Calculated properties

Crystal	Symmetry	System	experiment	Functional	Remark	Result
BeLu₂O₄	Fddd	-	-	DFT-r2SCAN	-	energy of formation -3.46 eV/atom
IrLuGe	P-62m	-	IrLuGe (Pnma): volume 17.65 Å³/atom (diffraction)	DFT-r2SCAN	-	volume 17.5 Å³/atom
VCrTe₂I	Pnma	-	-	r²SCAN+rVV10	-	volume 26.4 Å³/atom
GaTa₂C MAX phase	P6₃/mmc	-	density 13.01 g/cm³ (X-ray diffraction)	DFT-r2SCAN	-	density 13.00 g/cm³; energy above competing phases -16 meV/atom; cohesive energy 7.17 eV/atom; states at Fermi level 0.38 per eV per atom
SnLi₄S₃	R-3m	-	-	DFT-HSE06	-	computed least direct gap 2.42 eV
Co₅Ta₄Si₃	Amm2	-	-	DFT-r2SCAN	-	net moment 0.07 μB/atom
NpB6	Pm-3m	-	-	DFT-r2SCAN	-	largest atomic moment 3.79 μB; magnetisation 0.00 T; size of the spin polarisation at Fermi level 0.0 %; lead of parallel spins over the best other order -252 meV per magnetic atom
SnCdFr₂Po₄	I-42m	-	-	r²SCAN+rVV10	-	energy of formation -0.62 eV/atom
LiNbO3-type SnZnO₃	R3c	-	band gap 3.4 eV	DFT-HSE06	-	computed least direct gap 3.21 eV
K2NiSe2	Ibam	double counting: following, kelvin: 600	-	PBEsol+DMFT at 600 K	-	magnetic ions' share of the states at the poorer edge of the gap by DMFT, taken as 0 if there is no gap or a wide band sets it 0.0 %
ScBr₃	R-3	-	optical gap 3.5 eV (p to d band edge, approximate, optical absorption)	DFT-HSE06	-	computed least direct gap 4.41 eV
Sm2RhIn	Fm-3m	-	-	DFT-PBE	-	volume 24.9 Å³/atom
MgSnO₄H₂	P2₁/c	-	-	r²SCAN+rVV10	-	net moment 0.00 μB/atom
NaOH	Pbcm	-	NaOH (P21/m): volume 10.98 Å³/atom (diffraction)	r²SCAN+rVV10	-	volume 9.3 Å³/atom
FeCuNa₂O₄	P-1	-	-	r²SCAN+U	-	net moment 0.00 μB/atom
Cu₂YO₄	I4₁/a	-	-	DFT-r2SCAN	-	density 6.12 g/cm³; energy above competing phases -49 meV/atom; cohesive energy 5.23 eV/atom
Fe₂SrBaO₅	C2	-	-	a study of an altermagnet's splitting in HSE06 (with r²SCAN+rVV10's k-mesh correction)	from a coarse k-mesh	mean altermagnetic splitting in HSE06 0.065 eV
Mn₂Ge₃	P-3m1	-	-	DFT-r2SCAN	-	volume 16.6 Å³/atom
Rh₂ErGe₂	I4/mmm	-	-	DFT-PBE	-	volume 17.6 Å³/atom
Cu₃Mn₃AsP₂	P-62m	-	-	DFT-r2SCAN	-	largest atomic moment 4.08 μB; magnetisation 0.45 T; size of the spin polarisation at Fermi level 40 %; lead of parallel spins over the best other order -249 meV per magnetic atom
CsMgBi	P4/nmm	-	-	DFT-r2SCAN	-	volume 38.6 Å³/atom
CuPdCa₂As₂	P-6m2	-	-	DFT-r2SCAN	-	bulk modulus 74 GPa
AgSiBO₄	R-3m	-	-	r²SCAN+rVV10	-	computed band gap 2.62 eV
FeNaP	P4/nmm	double counting: fixed, kelvin: 600	-	PBEsol+DMFT at 600 K with a fixed double counting, paramagnetic	-	paramagnet's gap by DMFT 0.0 eV; mass enhancement by DMFT 1.9; electronic heat capacity coefficient γ by DMFT, per formula unit 7.0 mJ/(mol K²); paramagnet's largest lasting local moment along one axis by DMFT 0.7 μB; largest instantaneous local moment along one axis by DMFT 1.96 μB